DFT results

lanthanum iridium phosphide LaIrP (No. 194) by WC (remark: doubtful: the average over energy may be far from the value at the Fermi level itself, and can even change the other way) → density of states within about 0.2 eV of the Fermi energy 0.831 states/eV per atom
B2O6SrY (No. 148) by r²SCAN (remark: doubtful: the average over energy may be far from the value at the Fermi level itself, and can even change the other way) → density of states within about 0.2 eV of the Fermi energy 0.807 states/eV per atom
niobium subcarbide (Nb2C) (No. 164), under biaxial strain of +0.8% in the (10-10) plane by r²SCAN → density of states within about 0.2 eV of the Fermi energy 0.326 states/eV per atom, Fermi velocity averaged over the Fermi surface 3.376 10⁵ m/s, E(ε) − E(0) 2.411 meV atom⁻¹, mean in-plane stress σ∥ (positive = tensile) 3.350 GPa
2H-elemental silver, under biaxial strain of +1% in the (11-20) plane by HSE06 → calculated energy band gap 0.00 eV; vs experiment: unstrained Ag (Fm-3m): band gap = 0 eV (a metal, no gap)
Cu2Ga2Al intermetallic (No. 164) by PBEsol → (ρλ)_c 8.153 10⁻¹⁶ Ω m²
chromium copper selenide CrCu3Se4 (No. 215) by MACE-MPA-0 (machine-learned potential) → incompressibility 24 GPa
Al5P2As2Sb (R3m) by HSE06 → formation energy -0.56 eV atom⁻¹
La4In3Ga (R-3m) by PBEsol → min. optical phonon freq. at Γ (imag. as negative) 52.37 cm-1
MnCo2Pb (Fm-3m) by PBEsol+SOC → net magnetization 1.28 μB per atom
GeSb2Sc2Te7 (No. 164) by r²SCAN+rVV10 (remark: without LO-TO splitting) → highest phonon wavenumber at q = 0 (without LO–TO splitting) 242 cm-1
B2Ba2MgO6 (No. 166) by r²SCAN → elastic stiffness coefficient c33 113.2 GPa, elastic stiffness coefficient c44 13.78 GPa, ν_VRH 0.366, longitudinal wave speed cL in a polycrystal 5.250 km/s, polycrystalline transverse sound velocity 2.410 km/s, elastic Debye temperature θD 349.2 K
LaCdZnAl2 intermetallic (No. 119) by r²SCAN → density of states within about 0.2 eV of the Fermi energy 0.284 states/eV per atom, ħω_p (directional average) 4.610 eV, intraband plasma frequency ωp (E ∥ ab) 4.690 eV, unscreened plasma frequency along c 4.447 eV, ρ × λ (directional average) 19.28 10⁻¹⁶ Ω m², in-plane ρλ product 19.67 10⁻¹⁶ Ω m²